Compound  Symmetry  System  Functional  Result  experiment
trigonal AlSiTe3  P-31m  -  the study of doping limits (r2SCAN+rVV10, against HSE06's band edges)  n-type doping limit below the conduction-band bottom 0.02 eV; p-type doping limit above the valence-band top 0.05 eV  -
orthorhombic Y2Ir2Cu  Immm  -  r²SCAN  bulk modulus 131 GPa  -
orthorhombic MgCu3  Pmmn  -  r²SCAN  energy of the cheapest swap of two unlike atoms 0.48 eV  -
orthorhombic CsAlSiO4  Pnma  -  r²SCAN  energy of formation -3.04 eV/atom  -
rhombohedral InSnSe  R-3m  -  r2SCAN+rVV10  net moment 0.00 μB/atom  -
tetragonal Sc2Zr8O19  P-4m2  neutral O monovacancy, O-rich growth conditions  r²SCAN  defect formation energy 3.80 eV  -
Y3Zr2N4  C2/m  -  r²SCAN  energy of formation -1.73 eV/atom  -
Ga2Al4O9  P-3c1  -  r2SCAN+rVV10  computed band gap 5.59 eV  -
Hf2CoGe2  C2/m  (001) surface, no spin  r²SCAN  surface energy 1.52 J/m2  -
orthorhombic ErCoSi(101)  Pnma  -  RPBE  adsorption energy of N by RPBE -0.85 eV  -
L12 Mn3Sb  Pm-3m  -  r²SCAN  largest atomic moment 4.00 μB; magnetisation 0.57 T; size of the spin polarisation at Fermi level 49 %; lead of parallel spins over the best other order -119 meV per magnetic atom  -
tetragonal K2SrTa2O7  I4/mmm  -  r²SCAN  volume 14.4 Å³/atom  volume 14.42 Å³/atom (diffraction)
cubic Pd2Sc2O7  Fd-3m  spin-restricted  HSE06  computed band gap 3.16 eV  -
tetragonal Sc2AgGe2  P4/mbm  -  r²SCAN  shear modulus 58 GPa; Young's modulus 146 GPa  -
tetragonal GdTaSi  P4/nmm  -  r²SCAN  largest atomic moment 7.27 μB; magnetisation 1.42 T; size of the spin polarisation at Fermi level 36 %; lead of parallel spins over the best other order 19 meV per magnetic atom  -
trigonal Pb2Sb2Te5  P-3m1  -  r2SCAN+rVV10  volume 33.5 Å³/atom  -
orthorhombic Sr3Sn2O7  Cmcm  -  HSE06  least vertical distance from the electrons' band to the next, near its edge, in HSE06, up to 5 eV 1.77 eV  -
orthorhombic BiInTe  Pnma  -  r2SCAN with spin-orbit coupling  inversion energy by r2SCAN (negative if inverted) 0.57 eV  -
CuFe2V3O12  P-1  -  r2SCAN+U  shear modulus 40 GPa; Young's modulus 106 GPa  -
tetragonal PrPdSb2(001)  P4/nmm  -  r²SCAN  surface energy 0.80 J/m2  -
orthorhombic Sc2Ir3Al(131)  Cmmm  -  GGA-PBEsol  work function 4.38 eV  -
rhombohedral Cu2MnTe2  R-3m  -  r²SCAN  energy of formation -0.25 eV/atom  -
monoclinic BiMgS2Br(312)  C2/m  -  r²SCAN  surface energy 0.35 J/m2  -
monoclinic Ca2Pd2Si  C2/c  -  r2SCAN+rVV10  elongation of the equilibrium shape 1.07; flatness of the equilibrium shape 1.05; share of the equilibrium shape on its main form of face 19 %; mean surface energy of the equilibrium shape 1.114 J/m²; formation energy of a 5 nm particle -0.609 eV per atom; sphericity of the equilibrium shape 0.96  -